Relaxed structures from a DFT study of vanadium (V, which isn't a vacancy) on Sb's site in Sb2S3 (Pnma)

They can include metastable forms and reference structures, such as a clean host or a free molecule. Learned potentials proposed many of the starting structures, and made any amorphous part.

A periodic cell (S36Sb23V, charge -2, net moment 4 μB), relaxed in HSE06:
60
Lattice="0 0 -11.2231 0 -11.4668 0 -11.522 0 0" pbc="T T T"
Sb -1.702 -7.009 -10.684
Sb -9.546 -6.961 -10.649
S -10.374 -0.966 -10.549
Sb -5.623 -6.945 -10.386
S -5.824 -1.481 -10.055
S -2.188 -1.468 -10.081
S -1.668 -9.277 -9.695
S -9.593 -9.195 -9.654
S -5.672 -9.174 -9.43
Sb -0.104 -2.36 -9.069
Sb -7.719 -2.573 -8.894
S -11.438 -6.308 -8.85
S -7.593 -6.273 -8.768
S -3.71 -6.329 -8.755
Sb -3.985 -2.636 -8.844
Sb -7.575 -8.25 -7.292
S -7.736 -0.629 -7.288
S -3.93 -0.65 -7.271
S -0.087 -0.547 -7.283
Sb -3.742 -8.27 -7.234
Sb -11.422 -8.218 -7.243
S -9.662 -3.498 -6.48
S -5.825 -3.494 -6.451
S -1.979 -3.493 -6.492
S -5.652 -7.261 -5.966
S -9.521 -7.154 -6.002
S -1.808 -7.172 -5.975
Sb -9.689 -1.212 -5.614
Sb -2.016 -1.229 -5.581
Sb -5.851 -1.235 -5.519
Sb -7.819 -4.565 -4.753
Sb -3.947 -4.572 -4.787
Sb -0.088 -4.567 -4.769
S -7.629 -10.014 -4.588
S -3.729 -10.079 -4.517
S -11.438 -10.014 -4.531
S -7.75 -2.323 -3.779
S -3.899 -2.336 -3.785
S -0.069 -2.326 -3.781
Sb -5.685 -9.058 -3.258
Sb -9.51 -8.938 -3.3
Sb -1.828 -9.028 -3.209
S -9.67 -5.155 -3.007
S -5.824 -5.211 -3.013
S -1.987 -5.195 -3.019
S -5.699 -11.004 -1.766
S -9.56 -10.866 -1.757
S -1.692 -10.951 -1.635
Sb -5.817 -3.21 -1.54
Sb -1.993 -3.195 -1.546
Sb -9.705 -3.088 -1.547
S -11.413 -7.917 -1.082
S -7.569 -8.067 -1.038
S -3.757 -8.097 -1.035
S -3.896 -4.281 -0.256
S -7.765 -4.183 -0.267
S -0.049 -4.231 -0.274
Sb -7.693 -10.316 -0.088
V -11.329 -10.179 -0.065
Sb -3.577 -10.312 -0.012

A periodic cell (S36Sb23V, charge -3, net moment 3 μB), relaxed in HSE06:
60
Lattice="0 0 -11.2231 0 -11.4668 0 -11.522 0 0" pbc="T T T"
S -10.447 -0.899 -10.804
Sb -1.765 -7 -10.733
Sb -9.584 -6.948 -10.679
Sb -5.657 -6.968 -10.433
S -2.308 -1.455 -10.209
S -6.045 -1.525 -10.03
S -1.703 -9.282 -9.75
S -9.648 -9.194 -9.719
S -5.723 -9.178 -9.44
Sb -4.06 -2.605 -9
Sb -10.95 -2.413 -9.023
S -11.473 -6.31 -8.883
S -7.641 -6.299 -8.804
S -3.752 -6.34 -8.787
Sb -7.916 -2.788 -8.642
Sb -7.603 -8.267 -7.318
Sb -3.773 -8.271 -7.267
Sb -11.45 -8.21 -7.266
S -7.766 -0.703 -7.27
S -3.901 -0.658 -7.302
S -11.372 -0.602 -7.287
S -1.935 -3.546 -6.47
S -5.769 -3.531 -6.372
S -9.567 -3.508 -6.319
S -5.685 -7.257 -6.013
S -1.837 -7.163 -6.005
S -9.55 -7.142 -6.045
Sb -1.959 -1.291 -5.626
Sb -5.744 -1.265 -5.527
Sb -9.617 -1.186 -5.512
Sb -7.728 -4.584 -4.68
Sb -3.851 -4.57 -4.677
S -11.476 -9.971 -4.567
S -7.664 -9.976 -4.634
Sb -0.141 -4.593 -4.631
S -3.76 -10.063 -4.547
S -3.834 -2.273 -3.792
S -0.065 -2.31 -3.754
S -7.644 -2.362 -3.665
Sb -9.537 -8.863 -3.373
Sb -5.714 -9.065 -3.268
Sb -1.879 -8.987 -3.247
S -9.645 -5.192 -2.974
S -5.73 -5.187 -2.907
S -1.972 -5.131 -2.913
S -9.605 -10.801 -1.851
S -5.756 -11.03 -1.819
S -1.734 -10.929 -1.685
Sb -9.699 -3.092 -1.584
Sb -5.829 -3.158 -1.449
Sb -1.969 -3.014 -1.247
S -7.603 -8.063 -1.07
S -3.788 -8.1 -1.06
S -11.465 -7.874 -1.131
S -3.864 -4.299 -0.197
S -11.511 -4.234 -0.236
S -7.784 -4.171 -0.243
Sb -7.768 -10.339 -0.148
V -11.377 -10.142 -0.145
Sb -3.597 -10.373 -0.028

A periodic cell (S36Sb23V, charge -4, net moment 2 μB), relaxed in HSE06:
60
Lattice="0 0 -11.2231 0 -11.4668 0 -11.522 0 0" pbc="T T T"
S -10.633 -0.842 -10.895
Sb -1.735 -7.121 -10.68
Sb -9.518 -6.944 -10.724
Sb -5.607 -7.085 -10.41
S -9.703 -9.29 -10.054
S -2.328 -1.483 -10.143
S -6.026 -1.495 -10.025
S -1.626 -9.432 -9.82
S -5.812 -9.315 -9.554
Sb -4.079 -2.637 -8.961
Sb -10.952 -2.273 -8.977
S -11.302 -6.445 -8.904
S -7.819 -6.415 -8.865
S -3.739 -6.418 -8.779
Sb -7.907 -2.701 -8.654
Sb -10.965 -8.359 -7.279
S -3.918 -0.697 -7.251
S -11.305 -0.493 -7.294
Sb -8.045 -8.296 -7.195
S -7.727 -0.649 -7.249
Sb -3.804 -8.16 -6.933
S -1.886 -3.53 -6.474
S -5.8 -3.523 -6.335
S -9.572 -3.443 -6.333
S -9.566 -6.919 -5.804
S -1.978 -7.091 -5.736
S -5.549 -7.023 -5.723
Sb -5.706 -1.259 -5.461
Sb -2.053 -1.333 -5.48
Sb -9.598 -1.12 -5.541
Sb -3.912 -4.731 -4.713
Sb -7.746 -4.542 -4.697
S -3.76 -10.089 -4.6
S -11.468 -9.919 -4.612
S -7.687 -9.928 -4.627
Sb -0.221 -4.575 -4.646
S -3.811 -2.257 -3.808
S -0.063 -2.308 -3.72
S -7.644 -2.345 -3.618
Sb -1.874 -8.846 -3.449
Sb -5.704 -8.981 -3.34
Sb -9.545 -8.835 -3.305
S -9.638 -5.205 -2.959
S -5.722 -5.187 -2.91
S -1.986 -5.107 -2.9
S -5.699 -11.024 -1.921
S -9.636 -10.846 -1.937
S -1.75 -10.895 -1.777
Sb -9.67 -3.157 -1.626
Sb -5.8 -3.167 -1.44
S -0.026 -7.965 -1.255
S -7.539 -8.111 -1.204
Sb -1.952 -3.012 -1.202
S -3.781 -8.071 -1
V -11.415 -10.18 -0.324
Sb -7.65 -10.356 -0.227
S -3.859 -4.313 -0.169
S -11.517 -4.226 -0.212
S -7.729 -4.18 -0.236
Sb -3.6 -10.401 -0.09

A periodic cell (S36Sb23V, charge +2), relaxed in DD-RSH-CAM with forces of up to 0.12 eV/Å left:
60
Lattice="0 0 -11.2231 0 -11.4668 0 -11.522 0 0" pbc="T T T"
Sb -7.736 -10.253 -11.212
Sb -3.791 -10.258 -11.218
Sb -5.754 -6.979 -10.595
Sb -9.554 -6.828 -10.391
Sb -1.946 -6.834 -10.365
S -9.608 -1.418 -10.16
S -5.79 -1.435 -10.181
S -1.963 -1.433 -10.157
S -1.609 -9.251 -9.809
S -9.907 -9.245 -9.82
S -5.773 -9.216 -9.537
Sb -7.701 -2.511 -8.916
Sb -3.863 -2.518 -8.914
Sb -0.015 -2.498 -8.93
S -7.752 -6.381 -8.714
S -3.772 -6.4 -8.697
S 0.001 -6.285 -8.659
S -7.685 -0.56 -7.344
S -3.859 -0.564 -7.346
S -0.01 -0.555 -7.342
Sb -7.688 -8.387 -7.165
Sb -3.832 -8.407 -7.152
Sb -11.509 -8.327 -7.164
S -9.592 -3.469 -6.594
S -5.761 -3.467 -6.581
S -1.929 -3.469 -6.599
S -5.756 -7.28 -6.03
S -9.586 -7.272 -5.885
S -1.916 -7.297 -5.877
Sb -9.613 -1.229 -5.636
Sb -5.77 -1.23 -5.613
Sb -1.931 -1.229 -5.636
Sb -7.679 -4.546 -4.852
Sb -11.51 -4.539 -4.834
Sb -3.824 -4.548 -4.848
S -0.011 -10.054 -4.595
S -3.834 -10.055 -4.496
S -7.711 -10.049 -4.477
S -7.669 -2.324 -3.852
S -3.857 -2.322 -3.856
S -0.004 -2.303 -3.864
Sb -9.637 -8.905 -3.408
Sb -1.911 -8.904 -3.423
Sb -5.768 -8.95 -3.189
S -5.752 -5.255 -3.116
S -9.6 -5.182 -3.108
S -1.905 -5.183 -3.107
S -5.758 -10.929 -1.691
Sb -5.745 -3.298 -1.579
Sb -9.583 -3.207 -1.57
Sb -1.906 -3.209 -1.563
S -9.929 -10.683 -1.534
S -1.614 -10.684 -1.524
S -0.011 -7.788 -1.266
S -7.666 -7.991 -0.982
S -3.861 -8.001 -0.986
V -0.009 -9.597 -0.317
S -7.692 -4.331 -0.29
S -3.791 -4.331 -0.286
S -11.499 -4.248 -0.292

A periodic cell (S36Sb23V, charge +2), relaxed in DD-RSH-CAM with forces of up to 0.11 eV/Å left:
60
Lattice="0 0 -11.2231 0 -11.4668 0 -11.522 0 0" pbc="T T T"
Sb -5.75 -7.012 -10.584
Sb -9.56 -6.838 -10.381
Sb -1.94 -6.843 -10.367
S -9.598 -1.411 -10.134
S -5.77 -1.445 -10.138
S -1.946 -1.427 -10.133
S -9.845 -9.226 -9.757
S -1.673 -9.228 -9.752
S -5.771 -9.184 -9.471
Sb -7.687 -2.53 -8.913
Sb -3.849 -2.542 -8.91
Sb -0.004 -2.512 -8.927
S -11.518 -6.268 -8.669
S -7.762 -6.33 -8.715
S -3.754 -6.342 -8.704
S -3.846 -0.582 -7.35
S -7.681 -0.575 -7.35
S -0.002 -0.565 -7.346
Sb -7.676 -8.336 -7.192
Sb -3.828 -8.348 -7.182
Sb -11.505 -8.292 -7.145
S -9.606 -3.472 -6.604
S -5.767 -3.477 -6.597
S -1.927 -3.476 -6.608
S -5.748 -7.254 -6.018
S -1.908 -7.261 -5.878
S -9.581 -7.24 -5.887
Sb -9.608 -1.225 -5.635
Sb -5.767 -1.228 -5.62
Sb -1.93 -1.229 -5.633
Sb -3.829 -4.552 -4.841
Sb -11.519 -4.538 -4.815
Sb -7.691 -4.546 -4.838
S -0.018 -10.052 -4.593
S -7.718 -10.076 -4.532
S -3.832 -10.08 -4.542
S -7.671 -2.311 -3.852
S -3.857 -2.315 -3.859
S -0.004 -2.292 -3.855
Sb -9.627 -8.954 -3.371
Sb -1.926 -8.951 -3.378
Sb -5.772 -9.03 -3.228
S -9.609 -5.16 -3.094
S -5.767 -5.222 -3.109
S -1.918 -5.167 -3.093
S -5.761 -10.976 -1.722
S -9.847 -10.76 -1.576
S -1.69 -10.763 -1.567
Sb -5.761 -3.252 -1.572
Sb -9.597 -3.165 -1.57
Sb -1.918 -3.174 -1.566
S -0.003 -7.79 -1.275
S -7.655 -8.017 -0.98
S -3.87 -8.024 -0.987
V -0.005 -9.629 -0.283
S -7.708 -4.305 -0.325
S -3.813 -4.307 -0.324
S -11.515 -4.227 -0.317
Sb -7.774 -10.281 -0.01
Sb -3.753 -10.286 -0.018

A periodic cell (S36Sb23V, charge +1, net moment 1 μB), relaxed in DD-RSH-CAM:
60
Lattice="0 0 -11.2231 0 -11.4668 0 -11.522 0 0" pbc="T T T"
Sb -5.753 -7.003 -10.57
Sb -9.555 -6.832 -10.401
Sb -1.947 -6.841 -10.387
S -5.787 -1.453 -10.166
S -9.611 -1.411 -10.156
S -1.963 -1.43 -10.151
S -9.852 -9.221 -9.765
S -1.668 -9.227 -9.759
S -5.767 -9.174 -9.453
Sb -7.703 -2.522 -8.92
Sb -3.866 -2.534 -8.914
Sb -0.018 -2.498 -8.928
S -11.519 -6.267 -8.685
S -7.761 -6.323 -8.717
S -3.758 -6.34 -8.706
S -7.689 -0.563 -7.354
S -3.857 -0.569 -7.355
S -0.01 -0.553 -7.345
Sb -3.833 -8.355 -7.197
Sb -7.678 -8.341 -7.207
Sb -11.509 -8.281 -7.149
S -9.599 -3.461 -6.588
S -5.763 -3.461 -6.587
S -1.923 -3.46 -6.593
S -5.752 -7.258 -6.036
S -1.913 -7.255 -5.889
S -9.583 -7.233 -5.896
Sb -9.611 -1.213 -5.634
Sb -5.772 -1.216 -5.624
Sb -1.937 -1.214 -5.633
Sb -3.824 -4.551 -4.844
Sb -11.514 -4.543 -4.836
Sb -7.683 -4.548 -4.848
S -0.014 -10.037 -4.581
S -7.71 -10.055 -4.521
S -3.833 -10.067 -4.528
S -7.67 -2.317 -3.864
S -3.857 -2.314 -3.87
S -0.004 -2.301 -3.865
Sb -9.62 -8.932 -3.376
Sb -1.93 -8.935 -3.379
Sb -5.769 -9.009 -3.205
S -9.596 -5.166 -3.103
S -5.752 -5.231 -3.111
S -1.911 -5.168 -3.102
S -5.761 -10.961 -1.715
S -9.849 -10.743 -1.578
S -1.686 -10.749 -1.569
Sb -5.745 -3.263 -1.58
Sb -9.581 -3.177 -1.586
Sb -1.908 -3.18 -1.575
S -0.004 -7.771 -1.271
S -7.654 -8.014 -0.973
S -3.872 -8.021 -0.979
V -0.005 -9.613 -0.285
S -7.689 -4.298 -0.304
S -3.795 -4.3 -0.299
S -11.5 -4.215 -0.307
Sb -7.795 -10.283 0
Sb -3.74 -10.288 -0.008

A periodic cell (S36Sb23V, net moment 2 μB), relaxed in DD-RSH-CAM with forces of up to 0.11 eV/Å left:
60
Lattice="0 0 -11.2231 0 -11.4668 0 -11.522 0 0" pbc="T T T"
Sb -9.638 -6.919 -10.59
Sb -1.869 -6.926 -10.587
Sb -5.755 -6.955 -10.435
S -5.794 -1.461 -10.143
S -9.65 -1.422 -10.147
S -1.946 -1.444 -10.141
S -9.773 -9.232 -9.693
S -1.715 -9.234 -9.702
S -5.764 -9.2 -9.474
Sb -7.721 -2.523 -8.897
Sb -3.865 -2.536 -8.888
Sb -0.027 -2.528 -8.892
S -11.511 -6.28 -8.797
S -3.811 -6.342 -8.753
S -7.703 -6.318 -8.748
S -7.704 -0.551 -7.355
S -3.858 -0.558 -7.355
S -0.018 -0.553 -7.348
Sb -7.674 -8.27 -7.217
Sb -3.819 -8.287 -7.202
Sb -11.506 -8.224 -7.194
S -9.61 -3.442 -6.585
S -5.774 -3.436 -6.604
S -1.928 -3.443 -6.59
S -5.739 -7.265 -5.955
S -9.588 -7.173 -5.94
S -1.902 -7.171 -5.948
Sb -9.625 -1.192 -5.622
Sb -5.784 -1.194 -5.621
Sb -1.943 -1.193 -5.622
Sb -11.517 -4.535 -4.842
Sb -7.684 -4.542 -4.849
Sb -3.832 -4.544 -4.843
S -0.017 -10.016 -4.554
S -7.721 -10.074 -4.497
S -3.813 -10.08 -4.491
S -7.683 -2.299 -3.879
S -3.86 -2.296 -3.883
S -0.011 -2.292 -3.866
Sb -9.632 -8.969 -3.259
Sb -1.917 -8.968 -3.254
Sb -5.775 -9.027 -3.239
S -9.596 -5.16 -3.109
S -5.759 -5.196 -3.116
S -1.924 -5.159 -3.109
S -5.748 -10.976 -1.713
S -9.79 -10.862 -1.608
S -1.722 -10.851 -1.589
Sb -9.583 -3.171 -1.585
Sb -5.752 -3.219 -1.577
Sb -1.919 -3.17 -1.579
S -11.508 -7.811 -1.117
S -7.679 -8.068 -1.013
S -3.845 -8.058 -1.005
S -7.679 -4.278 -0.319
S -3.818 -4.281 -0.319
S -11.508 -4.222 -0.318
V -11.48 -9.917 -0.104
Sb -7.743 -10.302 -0.007
Sb -3.748 -10.295 -0.009

A periodic cell (S36Sb23V, charge -1, net moment 3 μB), relaxed in DD-RSH-CAM:
60
Lattice="0 0 -11.2231 0 -11.4668 0 -11.522 0 0" pbc="T T T"
Sb -1.845 -6.95 -10.642
Sb -9.655 -6.949 -10.65
Sb -5.745 -6.927 -10.378
S -5.793 -1.47 -10.126
S -1.95 -1.453 -10.135
S -9.646 -1.43 -10.142
S -9.696 -9.198 -9.641
S -1.802 -9.196 -9.637
S -5.757 -9.157 -9.418
Sb -7.717 -2.533 -8.89
Sb -3.873 -2.55 -8.879
Sb -0.029 -2.534 -8.897
S -11.509 -6.273 -8.832
S -7.682 -6.257 -8.744
S -3.817 -6.272 -8.74
S -7.71 -0.553 -7.358
S -3.856 -0.56 -7.357
S -0.018 -0.561 -7.351
Sb -11.499 -8.19 -7.225
Sb -7.656 -8.222 -7.247
Sb -3.827 -8.237 -7.234
S -9.614 -3.439 -6.578
S -5.776 -3.428 -6.612
S -1.924 -3.438 -6.584
S -1.885 -7.154 -5.956
S -9.594 -7.149 -5.95
S -5.735 -7.242 -5.93
Sb -9.625 -1.178 -5.617
Sb -5.788 -1.187 -5.62
Sb -1.952 -1.181 -5.618
Sb -7.686 -4.55 -4.849
Sb -3.835 -4.552 -4.844
Sb -11.52 -4.549 -4.846
S -7.713 -10.071 -4.531
S -3.815 -10.079 -4.532
S -0.009 -10.059 -4.528
S -7.683 -2.298 -3.886
S -3.862 -2.293 -3.893
S -0.01 -2.298 -3.865
Sb -5.769 -9.062 -3.24
Sb -9.615 -9.023 -3.231
Sb -1.924 -9.029 -3.233
S -9.589 -5.154 -3.107
S -5.759 -5.176 -3.11
S -1.935 -5.152 -3.107
S -5.751 -10.999 -1.726
S -9.705 -10.927 -1.63
S -1.813 -10.929 -1.621
Sb -9.579 -3.154 -1.592
Sb -5.752 -3.189 -1.576
Sb -1.923 -3.156 -1.582
S -11.511 -7.82 -1.097
S -7.666 -8.076 -1.024
S -3.844 -8.074 -1.014
S -7.67 -4.256 -0.328
S -3.828 -4.26 -0.326
S -11.509 -4.206 -0.332
Sb -7.788 -10.303 -0.013
Sb -3.726 -10.303 -0.008
V -11.513 -10.039 -0.038

A periodic cell (S36Sb23V, charge -2, net moment 4 μB), relaxed in DD-RSH-CAM:
60
Lattice="0 0 -11.2231 0 -11.4668 0 -11.522 0 0" pbc="T T T"
Sb -1.709 -7.006 -10.679
Sb -9.541 -6.958 -10.645
S -10.356 -0.989 -10.548
Sb -5.622 -6.941 -10.386
S -5.832 -1.48 -10.057
S -2.182 -1.468 -10.085
S -1.689 -9.27 -9.68
S -9.579 -9.192 -9.643
S -5.671 -9.174 -9.428
Sb -0.098 -2.373 -9.067
Sb -7.718 -2.588 -8.886
S -11.438 -6.304 -8.849
S -7.589 -6.263 -8.764
Sb -3.986 -2.637 -8.849
S -3.714 -6.318 -8.749
Sb -7.571 -8.247 -7.289
S -7.738 -0.629 -7.292
S -3.931 -0.647 -7.275
S -0.085 -0.547 -7.286
Sb -3.743 -8.268 -7.232
Sb -11.421 -8.217 -7.24
S -9.66 -3.501 -6.476
S -5.827 -3.495 -6.457
S -1.981 -3.495 -6.493
S -5.649 -7.255 -5.959
S -9.518 -7.153 -5.995
S -1.807 -7.17 -5.968
Sb -9.688 -1.211 -5.61
Sb -2.018 -1.228 -5.581
Sb -5.851 -1.233 -5.52
Sb -7.815 -4.569 -4.754
Sb -3.947 -4.574 -4.788
Sb -0.089 -4.57 -4.769
S -7.624 -10.012 -4.6
S -3.734 -10.078 -4.531
S -11.439 -10.016 -4.534
S -7.749 -2.322 -3.778
S -3.901 -2.333 -3.784
S -0.07 -2.324 -3.78
Sb -5.684 -9.057 -3.26
Sb -9.507 -8.942 -3.3
Sb -1.834 -9.029 -3.21
S -9.669 -5.157 -3.007
S -5.823 -5.214 -3.009
S -1.989 -5.194 -3.018
S -5.699 -11.011 -1.772
S -9.542 -10.881 -1.769
S -1.717 -10.966 -1.651
Sb -5.817 -3.206 -1.539
Sb -1.994 -3.189 -1.547
Sb -9.705 -3.087 -1.549
S -11.416 -7.893 -1.097
S -7.566 -8.066 -1.039
S -3.759 -8.095 -1.037
S -3.897 -4.281 -0.252
S -7.765 -4.183 -0.262
S -0.049 -4.23 -0.269
Sb -7.687 -10.319 -0.087
V -11.335 -10.181 -0.066
Sb -3.588 -10.316 -0.015

A periodic cell (S36Sb23V, charge -3, net moment 3 μB), relaxed in DD-RSH-CAM:
60
Lattice="0 0 -11.2231 0 -11.4668 0 -11.522 0 0" pbc="T T T"
S -10.433 -0.911 -10.812
Sb -1.768 -7.003 -10.721
Sb -9.576 -6.948 -10.67
Sb -5.649 -6.98 -10.446
S -2.299 -1.451 -10.217
S -6.045 -1.534 -10.034
S -1.719 -9.278 -9.729
S -9.635 -9.196 -9.702
S -5.72 -9.189 -9.443
Sb -4.052 -2.602 -9.002
Sb -10.973 -2.423 -9.043
S -11.466 -6.309 -8.878
S -7.641 -6.294 -8.808
S -3.74 -6.338 -8.791
Sb -7.924 -2.799 -8.652
Sb -7.591 -8.265 -7.316
Sb -3.772 -8.276 -7.266
Sb -11.445 -8.212 -7.259
S -7.769 -0.713 -7.277
S -3.908 -0.652 -7.308
S -11.387 -0.616 -7.281
S -1.942 -3.556 -6.463
S -5.779 -3.537 -6.38
S -9.574 -3.517 -6.322
S -5.675 -7.243 -6.008
S -1.837 -7.161 -6
S -9.539 -7.143 -6.036
Sb -1.97 -1.286 -5.633
Sb -5.75 -1.264 -5.529
Sb -9.619 -1.188 -5.514
Sb -7.734 -4.583 -4.667
Sb -3.856 -4.563 -4.678
S -3.761 -10.056 -4.561
S -11.469 -9.963 -4.565
S -7.654 -9.974 -4.645
Sb -0.134 -4.593 -4.634
S -3.844 -2.269 -3.78
S -7.647 -2.352 -3.665
S -0.065 -2.308 -3.749
Sb -9.529 -8.867 -3.364
Sb -5.708 -9.065 -3.267
Sb -1.878 -8.982 -3.242
S -9.651 -5.189 -2.962
S -5.737 -5.189 -2.907
S -1.977 -5.123 -2.907
S -9.581 -10.816 -1.857
S -5.75 -11.034 -1.816
S -1.758 -10.94 -1.703
Sb -9.696 -3.079 -1.579
Sb -5.831 -3.154 -1.453
Sb -1.974 -3.021 -1.263
S -11.464 -7.852 -1.159
S -7.589 -8.062 -1.066
S -3.79 -8.094 -1.061
S -3.872 -4.294 -0.193
S -11.506 -4.226 -0.231
S -7.782 -4.172 -0.238
Sb -7.763 -10.34 -0.131
V -11.389 -10.132 -0.147
Sb -3.6 -10.374 -0.028

A periodic cell (S36Sb23V, charge -4, net moment 2 μB), relaxed in DD-RSH-CAM:
60
Lattice="0 0 -11.2231 0 -11.4668 0 -11.522 0 0" pbc="T T T"
S -10.636 -0.857 -10.899
Sb -1.741 -7.115 -10.66
Sb -9.522 -6.942 -10.717
Sb -5.623 -7.078 -10.418
S -2.32 -1.475 -10.144
S -9.703 -9.292 -10.043
S -6.027 -1.498 -10.02
S -1.629 -9.433 -9.818
S -5.806 -9.32 -9.57
Sb -4.072 -2.636 -8.965
Sb -10.975 -2.294 -8.989
S -11.307 -6.445 -8.896
S -7.808 -6.425 -8.864
S -3.742 -6.42 -8.784
Sb -7.919 -2.714 -8.661
Sb -10.973 -8.373 -7.254
S -7.734 -0.656 -7.254
S -3.913 -0.695 -7.25
S -11.325 -0.507 -7.292
Sb -8.032 -8.32 -7.174
Sb -3.794 -8.165 -6.928
S -1.887 -3.531 -6.467
S -9.574 -3.452 -6.33
S -5.798 -3.525 -6.339
S -1.96 -7.084 -5.751
S -9.555 -6.917 -5.808
S -5.548 -7.03 -5.725
Sb -5.71 -1.259 -5.462
Sb -2.04 -1.323 -5.487
Sb -9.601 -1.124 -5.541
Sb -3.9 -4.718 -4.706
Sb -7.742 -4.546 -4.689
S -3.759 -10.084 -4.608
S -11.464 -9.912 -4.624
S -7.691 -9.927 -4.637
Sb -0.206 -4.576 -4.645
S -3.814 -2.256 -3.797
S -0.059 -2.305 -3.716
S -7.644 -2.341 -3.616
Sb -5.7 -8.969 -3.353
Sb -1.874 -8.843 -3.435
Sb -9.55 -8.826 -3.306
S -9.636 -5.202 -2.954
S -5.723 -5.187 -2.903
S -1.981 -5.108 -2.895
S -5.697 -11.017 -1.926
S -9.642 -10.845 -1.943
S -1.748 -10.898 -1.791
Sb -9.671 -3.146 -1.615
Sb -5.797 -3.16 -1.439
S -0.021 -7.952 -1.268
S -7.545 -8.11 -1.205
Sb -1.949 -3.009 -1.208
S -3.78 -8.069 -1.017
V -11.421 -10.161 -0.323
Sb -7.658 -10.358 -0.223
S -3.854 -4.31 -0.165
S -11.512 -4.23 -0.205
S -7.73 -4.18 -0.23
Sb -3.618 -10.399 -0.105
